Computed values

GaInSeTe (No. 123) was studied in PET-OMAD-S (machine-learned potential), where its elastic constant C44 equals 17.75 GPa, its Poisson's ratio (Hill average) equals 0.314, its longitudinal speed of sound in a polycrystal equals 3.527 km/s, its transverse speed of sound in a polycrystal equals 1.837 km/s and its elastic Debye temperature equals 209.3 K.
Within PBE+D3, Al₂NP (No. 160) is found to have an elastic constant C44 of 55.33 GPa.
Within PBE, L12 YAl3 (Pm-3m) is found to have an elastic constant C44 of 60.97 GPa, a Poisson's ratio (Hill average) of 0.186, a longitudinal speed of sound in a polycrystal of 6.521 km/s, a transverse speed of sound in a polycrystal of 4.049 km/s and an elastic Debye temperature of 495.2 K.
stannite ZnAg₂GeS₄ was studied in SevenNet-0 (machine-learned potential), where its elastic constant C44 equals 19.36 GPa, its Poisson's ratio (Hill average) equals 0.363, its longitudinal speed of sound in a polycrystal equals 4.043 km/s, its transverse speed of sound in a polycrystal equals 1.873 km/s and its elastic Debye temperature equals 223.8 K.
Within PET-OMat-S (machine-learned potential), CrTi₂B₂ (No. 127) is found to have an elastic constant C44 of 182.6 GPa, a Poisson's ratio (Hill average) of 0.195, a longitudinal speed of sound in a polycrystal of 9.107 km/s, a transverse speed of sound in a polycrystal of 5.607 km/s and an elastic Debye temperature of 835.4 K.
Within PBEsol, TiSiO₄ (No. 82) is found to have an elastic constant C44 of 32.97 GPa, a Poisson's ratio (Hill average) of 0.385, a longitudinal speed of sound in a polycrystal of 8.508 km/s, a transverse speed of sound in a polycrystal of 3.675 km/s and an elastic Debye temperature of 450.9 K.
Within PET-OMAD-S (machine-learned potential), W₂HfN₃ (No. 164) is found to have an elastic constant C44 of 182.1 GPa, a Poisson's ratio (Hill average) of 0.345, a longitudinal speed of sound in a polycrystal of 5.752 km/s, a transverse speed of sound in a polycrystal of 2.796 km/s and an elastic Debye temperature of 428.5 K.
Within PET-OMat-S (machine-learned potential), Co₂TaTi (No. 123) is found to have an elastic constant C44 of 70.63 GPa, a Poisson's ratio (Hill average) of 0.354, a longitudinal speed of sound in a polycrystal of 5.055 km/s, a transverse speed of sound in a polycrystal of 2.401 km/s and an elastic Debye temperature of 337.4 K.
Within PBEsol, In₅PAs₃Sb (No. 160) is found to have an elastic constant C44 of 22.26 GPa, a Poisson's ratio (Hill average) of 0.302, a Vickers hardness (empirical estimate) of 3.708 GPa, a longitudinal speed of sound in a polycrystal of 3.978 km/s, a transverse speed of sound in a polycrystal of 2.117 km/s and an elastic Debye temperature of 229.6 K.
WSiC2 (P-4m2) was studied in SevenNet-0 (machine-learned potential), where its elastic constant C44 equals 36.30 GPa, its Poisson's ratio (Hill average) equals 0.410, its longitudinal speed of sound in a polycrystal equals 5.920 km/s, its transverse speed of sound in a polycrystal equals 2.309 km/s and its elastic Debye temperature equals 345.1 K.
Al₂YLuO₆ (No. 164) was studied in PBEsol (remark: doubtful), where its elastic constant C44 equals 135.1 GPa, its Poisson's ratio (Hill average) equals 0.292, its longitudinal speed of sound in a polycrystal equals 7.217 km/s, its transverse speed of sound in a polycrystal equals 3.914 km/s and its elastic Debye temperature equals 578.3 K.
Experiment gives BiLi (P4/mmm) a Debye temperature of 133 K (calorimetric, T^3 term of low-temperature heat capacity in 1 kOe). alpha-BiLi was studied in PET-OMAD-S (machine-learned potential), where its elastic constant C44 equals 9.68 GPa, its Poisson's ratio (Hill average) equals 0.325, its longitudinal speed of sound in a polycrystal equals 2.731 km/s, its transverse speed of sound in a polycrystal equals 1.392 km/s and its elastic Debye temperature equals 163.1 K.
Within MACE-MPA-0 (machine-learned potential), Ru₂TaSrSi₂ (No. 99) is found to have an elastic constant C44 of 25.88 GPa, a Poisson's ratio (Hill average) of 0.296, a longitudinal speed of sound in a polycrystal of 3.979 km/s, a transverse speed of sound in a polycrystal of 2.142 km/s and an elastic Debye temperature of 263.2 K.
Within SevenNet-0 (machine-learned potential), InNaF₄ (No. 166) is found to have an elastic constant C44 of 28.00 GPa, a Poisson's ratio (Hill average) of 0.333, a longitudinal speed of sound in a polycrystal of 4.440 km/s, a transverse speed of sound in a polycrystal of 2.223 km/s and an elastic Debye temperature of 312.7 K.
PdTaGe (No. 129) was studied in PET-MAD-S 1.6 (machine-learned potential), where its elastic constant C44 equals 1.11 GPa and its Poisson's ratio (Hill average) equals 0.439.
Within MACE-MPA-0 (machine-learned potential), GaAlY₂O₆ (No. 146) is found to have an elastic constant C44 of 61.59 GPa, a Poisson's ratio (Hill average) of 0.319, a longitudinal speed of sound in a polycrystal of 7.066 km/s, a transverse speed of sound in a polycrystal of 3.641 km/s and an elastic Debye temperature of 528.8 K.